DFT results

alpha-tungsten monoboride was studied in DFT-r2SCAN, where its average volume per atom equals 10.4 A^3/atom. When it is measured, the volume is 10.27 Å³/atom (diffraction).

Ti3LuN4 (#194) was studied in DFT-r2SCAN, where its incompressibility equals 263 GPa.